First-principles data

Formula, Symmetry, System, Method, Theoretical Eg [eV], expt.
zinc-blende GaP, F-43m, -, HSE06, 2.3, "band gap 2.26 eV (zinc blende, indirect)"
rhombohedral In₂GaAlSb₄, R3m, "ε_[11-20] = -1%, uniaxial", LDA, 0.0, -
rhombohedral In₈TeSSe₆, R3m, -, HSE06@PBE, 0.9, -
tetragonal La₂ScAlO₆, I4/m, biaxially strained by +1% in the (001) plane, HSE06, 5.0, -
hexagonal MgZnO₂, P-6m2, -1.5% biaxial (10-10) strain at constant perpendicular cell length, HSE06@PBE, 3.1, "Mg0.5Zn0.5O (alloy): band gap 4.5 eV (film, metastable solid solution)"
trigonal NiPt, P3m1, FM spin arrangement, PBEsol, 0.0, "Pt0.5Ni0.5 (alloy, disordered fcc, Fm-3m): band gap 0 eV (a metal, no gap)"
10H-ZnS, -, biaxially strained by -1.6% in the (10-10) plane, HSE06@PBE, 3.5, "unstrained ZnS (β, zincblende, F-43m): band gap 3.84 eV"
cubic HfCr₂, Fd-3m, -, PBE, 0.0, -
tetragonal GeSi₂N₄, I-42d, -, HSE06@PBE, 4.6, -
orthorhombic Ba₃Ti₂SnO₉, Cmmm, -3% biaxial (001) strain at constant perpendicular cell length, PBE, 2.4, -
trigonal Ga₅InP₆, P3m1, -, r2SCAN0, 2.9, -
MgTe, Fm-3m, started as rocksalt, HSE06@PBE, 1.1, MgTe (phase not stated): band gap 3.49 eV
rhombohedral Ge₅SiN₈, R-3m, +3% biaxial (0001) strain at constant perpendicular cell length, PBE, 1.4, -
monoclinic KNaPt₄Se₃S₃, Cm, -, r2SCAN, 1.2, -
ideal beta-cristobalite GeO₂, -, -, r2SCANh, 4.2, "GeO2 (rutile, P42/mnm): band gap 4.68 eV"
Al3InP4, P-43m, +1% biaxial strain in the (001) plane, GW (G0W0 from PBE), 2.2, -
rhombohedral Mn₂Ag₄GaSn, R-3m, -, WC, 0.0, -
monoclinic HfZrGe₂O₈, P2, -, PBEsol+U, 3.1, -
monoclinic Ge₉Sn₂Si, Cm, "ε_[001] = +0.75%, uniaxial", PBE+D3(BJ), 0.0, -
WC-type MoP, -, -, RPBE, 0.0, "band gap 0 eV (a metal, no gap)"
PbFBr, P4/nmm, on the lattice of PbFCl, PBE0, 4.3, -
monoclinic WMoO₆, P2₁, biaxially strained by +1% in the (001) plane, PBE0@PBE, 3.5, -
orthorhombic Ge₂ZrSiO₆, Pmm2, at the lattice parameters of Ge₂ZrTiO₆, PBEsol, 1.6, -
hexagonal Lu₂InGaO₆, P-6m2, -, HSE06@PBE, 3.7, -
BeF2, Fm-3m, -, GW (G0W0 from PBE), 9.6, -
orthorhombic IrIn₂, Fddd, +1.6% biaxial (010) strain at constant perpendicular cell length, PBE, 0.0, -
orthorhombic AgCu₃Ni₂Sn₂, Amm2, biaxially strained by +3% in the (010) plane, optB86b-vdW, 0.0, -
cubic antiperovskite Ba₃NAs, -, at the lattice parameters of Ba₃NP, PBEsol, 0.0, -
Ta3MoS5Se3, Cm, -, PBE+D3(BJ), 0.0, -
tetragonal HfZrO₄, P-4m2, at the lattice parameters of HfGeO₄, LDA, 4.3, -
rock-salt NaBr, Fm-3m, +2% uniaxial strain along [001], PBE0@PBE, 5.9, "unstrained NaBr (NaCl structure, Fm-3m): band gap 7.5 eV (approximate value)"
Sn7Si9, P3m1, on the lattice of Ge7Si9, PBE, 0.0, -